Calculated properties

With DFT (r2SCAN), we obtain for Th2URe2 [P4/mbm] a density of 15.30 g/cm³, an energy above competing phases of 199 meV/atom, a cohesive energy of 6.33 eV/atom and a states at Fermi level of 0.82 per eV per atom.
With DFT (r2SCAN), we obtain for AgTaS₃ [C2/m, #12] an energy of formation of -0.74 eV/atom.
With BEEF-vdW, we obtain for TaOsP [Pnma, #62] (compare: mixture) a formation energy in BEEF-vdW of -0.543 eV per atom, a spread of the formation energy over BEEF-vdW's ensemble of 0.170 eV per atom, a spread of the energy above the mixture of its competing phases of 96 meV per atom and a share of the ensemble in which it lies below the mixture of its competing phases of 24 %.
With DFT (PBEsol), we obtain for SmZn5 [P6/mmm] (compare: unasked) (remark: 4f levels left out) a volume in PBEsol of 16.55 Å³ per atom and a formation energy in PBEsol of -0.318 eV per atom. As measured, SmZn5 (P6/mmm) has a volume of 17.68 Å³/atom (diffraction).
With DFT (r2SCAN), we obtain for LaFe₂Sb₂ [I4/mmm, #139] an energy of formation of -0.39 eV/atom.
With r²SCAN+rVV10, we obtain for EuRu₂P₂ [I4/mmm, #139] an energy of formation of -1.08 eV/atom.
Calculations on SnICl [Pnma, #62] with hybrid DFT (HSE06) yield a calculated least direct gap of 3.28 eV.
With r²SCAN+U fit to orders, we obtain for bismuth nickel manganese oxide [R3, #146] a magnon bandwidth by the fit to orders of 104 meV, a Curie-Weiss temperature by the fit to orders of 195 K and a spin-wave stiffness by the fit to orders of 87 meV Å². In experiments on Bi2NiMnO6 (monoclinic double perovskite, C2), the Curie-Weiss temperature is 140 K (ceramic, approximate, at 10 kOe).
With G₀W₀@r²SCAN, we obtain for actinium trichloride [P6₃/m, #176] a calculated excess of the least direct gap over the band gap by G0W0, before the exciton of 0.02 eV.
Calculations on RuMo₂Se₄ [P-1, #2] with DFT (r2SCAN) yield a density of 6.64 g/cm³, an energy above competing phases of -33 meV/atom and a cohesive energy of 4.63 eV/atom.
With DFT (PBE), we obtain for ZrNiGe [P6₃mc, #186] a net moment of 0.00 μB/atom.
Calculations on ZrMo₂ Laves phase with DFT (PBE) yield a net moment of 0.00 μB/atom.
With DFT (r2SCAN), we obtain for K₂(AsF₆)F [Cmcm, #63] a net moment of 0.00 μB/atom.
With r²SCAN+rVV10, we obtain for BaLa₂ThSe₆ [Pmc2₁, #26] a volume of 29.2 Å³/atom.
Calculations on FrBiF₆ [Fm-3m, #225] with DFT (r2SCAN) yield a net moment of 0.00 μB/atom.
With hybrid DFT (HSE06), we obtain for TlBaLuF₆ [P-6, #174] a calculated least direct gap of 4.64 eV.
Calculations on CsMgScSe2S [Cmcm] with r²SCAN+rVV10 yield a net moment of 0.00 μB/atom.
With r²SCAN+U, with Eu²⁺ and U = 5 eV, we obtain for europium(II) thiocyanate [C2/c, #15] a position of the lowest empty 4f level by r2SCAN+U of 11.6 eV and a position of the highest filled 4f level by r2SCAN+U of 0.9 eV.
With DFT (PBE), we obtain for Na₅LiO₃ [Cm, #8] an energy of formation of -1.27 eV/atom.
Calculations on NaSnN [P6₃mc, #186] with DFT (r2SCAN) yield a volume of 17.4 Å³/atom. Measurements on it find a volume of 17.44 Å³/atom (220 K, diffraction).
With DFT (PBEsol), we obtain for Pr₂PdSb₄ [P-4m2, #115] (remark: 4f moments left out) a net moment of 0.00 μB/atom.
With DFT (r2SCAN), we obtain for ThU₂Sb₂As₃ [P4/nmm, #129] a volume of 25.9 Å³/atom.
With DFT (r2SCAN), we obtain for MoPt2-type VNi₂ a shear modulus of 94.6 GPa and a Young's modulus of 250 GPa.
With DFT (r2SCAN), we obtain for CeRe4B4 [P42/n] a largest atomic moment of 0.62 μB, a magnetisation of 0.10 T, a size of the spin polarisation at Fermi level of 49 % and a lead of parallel spins over the best other order of 7 meV per magnetic atom.
With r²SCANh, we obtain for silver trifluoride [P6₁22, #178] a calculated band gap of 1.93 eV.
Calculations on AgMn₃CrSe₅ [R3m, #160] with DFT (r2SCAN) (remark: the magnetic order is undecided) yield a largest atomic moment of 4.31 μB, a magnetisation of 0.45 T, a size of the spin polarisation at Fermi level of 99 % and a lead of parallel spins over the best other order of -77 meV per magnetic atom.
With hybrid DFT (HSE06), we obtain for KAgO [I4/mmm] a calculated least direct gap of 2.97 eV.
With DFT (r2SCAN), we obtain for lithium fluoroborate [P3₁21, #152] a density of 2.13 g/cm³, an energy above competing phases of -75 meV/atom and a cohesive energy of 5.05 eV/atom. In the lab, LiBF4 (P3121) shows a density of 1.967 g/cm³.
With r²SCAN+U, we obtain for Y₃Al₃Cr₂O₁₂ [Ia-3d, #230] a density of 4.78 g/cm³ and an energy above competing phases of -6 meV/atom.
Calculations on antifluorite Rb2Se [Fm-3m] with G0W0 with the Bethe-Salpeter equation (from r²SCAN) yield an energy of the lowest direct exciton by G0W0 and the Bethe-Salpeter equation of 3.44 eV and a calculated binding energy of the exciton that the optical gap counts of 0.56 eV.
With PBE0, we obtain for double perovskite Cs₂CuInBr₆ a calculated band gap of 1.40 eV.
With r²SCAN+U, we obtain for AgNiF₄ [C2/m, #12] a largest atomic moment of 1.69 μB, a magnetisation of 0.15 T and a lead of parallel spins over the best other order of 15.8 meV per magnetic atom.